## AlAs, (110) facet, film thickness 16.2 Å
PBE+D3(BJ) results
ionization potential: 5.32 eV
measured: AlAs (F-43m): ionisation energy = 6 eV

## stishovite (SiO2), (110) facet, film thickness 11.8 Å
PBEsol results
ionization potential: 8.00 eV
measured: SiO2 (amorphous): ionisation energy = 9.4 eV

## 3R-WS2 (R3m), atomically thin sheet, 3-layer
HSE06@PBE results
remark: doubtful
ionization potential: 5.21 eV
measured: WS2 (R3m): ionisation energy = 5.74 eV (film, 1 layer)

## ordered In0.5Ga0.5S (P6_3mc), atomically thin sheet, 2-layer
PBE+D3(BJ) results
remark: doubtful
ionization potential: 5.71 eV

## SnGeS2Se2 (Pm), atomically thin sheet, 2-layer
r²SCAN+rVV10 results
remark: doubtful
ionization potential: 5.96 eV

## K2Pb2Si2O7 (P-3), (10-10) facet, film thickness 9.9 Å
PBEsol results
ionization potential: 4.58 eV

## ordered Sc0.5In0.5N (P4/mmm), (110) facet, film thickness 9.1 Å
PBEsol results
ionization potential: 3.86 eV

## wurtzite HgSe (P63mc), (11-20) surface, 8.9 Å film
HSE06 results
ionization potential: 5.95 eV
measured: HgSe (F-43m): ionisation energy = 5.8 eV (photoelectric threshold)

## ordered In0.8Ga0.2Bi (I-4m2), (100) facet, film thickness 4.8 Å
r2SCAN results
ionization potential: 4.58 eV

## rock salt PbTe, (001) facet, film thickness 19.3 Å
PBE results
ionization potential: 4.79 eV
measured: PbTe (Fm-3m): ionisation energy = 4.9 eV (photoemission threshold)

## Sn2AsBr (Pmn2_1), atomically thin sheet, 2-layer
rev-vdW-DF2 results
ionization potential: 5.26 eV

## ordered AlP0.6As0.4, slab cut parallel to the (100) plane, film thickness ~8 Å, {110}-oriented with respect to the parent cubic axes, Sb in place of the outermost As
PBEsol results
ionization potential: 5.43 eV

## ordered Mg0.25Zn0.75S (P3m1), (11-20) facet, film thickness 7.7 Å
PBEsol results
ionization potential: 6.24 eV

## GeSb2Se2Te2 (R3m), sheet, 2 layers
LDA results
remark: doubtful
ionization potential: 4.77 eV

## Ga2NAs (P3m1), (11-20) facet, film thickness 3.6 Å
r2SCAN results
ionization potential: 5.53 eV

## GaVC2 (R3m), (11-20) facet, film thickness 9.9 Å
PBEsol results
ionization potential: 4.52 eV